First-principles data

| Crystal | Space group | Case | experiment | Method | Result |
|---|---|---|---|---|---|
| AlSm3GeS7 | P63, hexagonal | - | - | hybrid DFT (HSE06) | density 4.84 g/cm^3; energy relative to the most stable decomposition products 52 meV atom⁻¹ |
| MnPt3O8 | P2/m | - | - | hybrid DFT (HSE06) | calculated Eg (direct) 2.14 eV; calculated band-gap energy (incl. SOC) 2.15 eV; density 8.45 g/cm^3; energy relative to the most stable decomposition products 33 meV atom⁻¹ |
| alpha-NF3 | - | - | - | hybrid DFT (HSE06) | calculated Eg (direct) 9.23 eV |
| Mg3N2 | R3m, rhombohedral | - | Mg3N2 (Ia-3): density 2.71 g/cm³ (specific gravity), cohesive energy 442.96 kcal/mol (enthalpy of atomisation at 298.15 K) | DFT (r2SCAN) | density 2.67 g/cm^3; energy relative to the most stable decomposition products 101 meV atom⁻¹; E_coh 3.76 eV/atom |
| CaAs2O6 | C2/c, monoclinic | - | - | DFT (r2SCAN) | highest principal lattice thermal conductivity (LTC) at room temperature from an r2SCAN phonon BTE calculation 3.55 W/(m K) |
| KGa5SnP6 | P3m1 | - | - | hybrid DFT (HSE06) | average volume per atom 22.6 Å³ per atom |
| Co3Si2O5Cl4 | P31m, trigonal | - | - | r2SCAN+U+rVV10 | formation energy per atom -1.87 eV/atom |
| GaCdAsS | Pmm2, orthorhombic | - | - | hybrid DFT (HSE06) | calculated Eg (direct) 1.18 eV; density 4.98 g/cm^3 |
| Ba2Ge | Pnma, orthorhombic | - | - | G0W0 with spin-orbit coupling | calculated band gap 0.33 eV |
| Cu4TlCs3Ge4Se12 | P4cc, tetragonal | - | - | hybrid DFT (HSE06) | magnetic moment per atom 0.00 μ_B/atom |
| Al8Si | I4/mmm, tetragonal | - | - | DFT (r2SCAN) | K0 93 GPa |
| Zn4HgPt5 | P4/m, tetragonal | - | - | phonons alone in r2SCAN, at 300 K | electron MFP at room temperature from r²SCAN 28.2 nm |
| Li2ZnGeS4 | I-4 | temperature: 300 | - | DFT (r2SCAN) | c-axis phonon thermal conductivity κph at room temperature (Boltzmann transport equation, r²SCAN meta-GGA) 12.78 W/(m K) |
| Nb2TiInO6 | P63/mcm, hexagonal | start: PBEsol | - | G₀W₀@PBEsol | quasiparticle residue ZF at the Fermi surface in G₀W₀ starting from PBEsol 0.6; reduction in band dispersion at EF by G₀W₀ corrections to PBEsol -4 %; PBEsol+G0W0 occupied QP bandwidth 0.96 eV |
| AlLaBaSiO6 | F-43m, cubic | - | - | DFT (r2SCAN) | density 6.51 g/cm^3; energy relative to the most stable decomposition products 200 meV atom⁻¹; E_coh 6.36 eV/atom |
| Re2WHfN6 | Amm2, orthorhombic | temperature: 300 | - | Boltzmann equation in PET-MAD, on a structure that the potential relaxed and DFT didn't | mean phonon thermal conductivity κph at room temperature from the Peierls-Boltzmann equation with a learned interatomic potential 33.40 W/(m K); lattice thermal conductivity along the most conductive direction at room temperature from the Boltzmann transport equation with a machine-learned potential 39.62 W/(m K); smallest eigenvalue of κ_lat (ML potential, phonon BTE, T = 300 K) 21.29 W/(m K); max-to-min anisotropy ratio of the phonon thermal conductivity at room temperature from BTE calculations with a machine-learned force field 1.86; direction-averaged LTC in the isotopically pure limit at room temperature (MLP-based phonon BTE) 34.58 W/(m K); average fractional linewidth Γ/ω at room temperature from the phonon BTE with an ML potential 0.38 % |
| Sn3TeSe2 | Pnma, orthorhombic | - | - | r2SCAN+rVV10 | density 6.13 g/cm^3; E_coh 3.45 eV/atom |
| chalcopyrite MgSiAs2 | I-42d, tetragonal | - | band gap 1.83 eV | DFT (r2SCAN) | calculated band gap 1.53 eV |
| SnZn2Cs4GeTe8 | Cc, monoclinic | - | - | hybrid DFT (HSE06) | calculated Eg (direct) 1.27 eV; calculated band-gap energy (incl. SOC) 1.13 eV |
| Na6Mg12ScAlP12O48 | R-3 | element: Mg | - | a learned potential, harmonic, on a structure that the potential relaxed and DFT didn't | lowest Γ-point optical phonon frequency from a machine-learned potential (negative if imaginary) 88 cm^-1; MLIP highest zone-center phonon frequency without the non-analytical correction 1169 cm^-1; minimum phonon frequency over cell-doubling q-points with a machine-learned interatomic potential (negative values denote imaginary frequencies) 83 cm^-1; imaginary soft-mode frequency from an ML potential (most negative value, 0 if none) 0 cm^-1; phonon ω_max (MLIP) 1189 cm^-1; average vibrational frequency calculated with a machine-learned force field 490 cm^-1 |
| Be2Si5H10 | P-1, triclinic | - | - | DFT (r2SCAN) | average volume per atom 17.5 Å³ per atom |
| Cd2YBaLi2NaSb4 | P21/m, monoclinic | - | - | hybrid DFT (HSE06) | calculated band gap 0.71 eV |
| ZrRbCsTe3 | P21/c, monoclinic | - | - | DFT (r2SCAN) | K0 17 GPa |
| InMgAsSe | P3m1, trigonal | donors: 5, acceptors: 5, bias: 0.3 | - | HSE06 with spin-orbit coupling, on the junction's k-mesh | calculated band gap of the junction material with spin-orbit coupling 1.21 eV |
| Ga6Pt3Sr | P21/m, monoclinic | - | - | DFT (r2SCAN) | average volume per atom 19.1 Å³ per atom |
| BiLiS2 | R-3m, rhombohedral | - | - | DFT (r2SCAN) | average volume per atom 21.5 Å³ per atom |
| Pb4La2O7 | P-1 | (001) surface | - | DFT (r2SCAN) | VBM depth below vacuum 4.63 eV |
| HfC2N4 | Fddd, orthorhombic | - | - | DFT-PBEsol | magnetic moment per atom 0.00 μ_B/atom |
| NdAc3Be4O10 | P1 | (001) surface | - | DFT (r2SCAN) | specific surface energy 1.22 J m-2 |
| TaBiOF6 | Aem2, orthorhombic | - | - | r2SCANh | εs 20.9 |
| TaBe2C2 | P-3m1 | - | - | DFT (r2SCAN) | average volume per atom 8.6 Å³ per atom |
| Ta2ZrS6 | C2/m, monoclinic | - | - | r2SCAN+rVV10 | current spin polarization P (majority minus minority) 0.00 %; rms electron velocity at the Fermi level 4.79 10⁵ m/s; ħω_p (minimum over directions) 1.22 eV; ρλ 18.4 10⁻¹⁶ Ω m²; best-axis ρλ product 11.3 10⁻¹⁶ Ω m²; ρλ along the worst axis 143.1 10⁻¹⁶ Ω m² |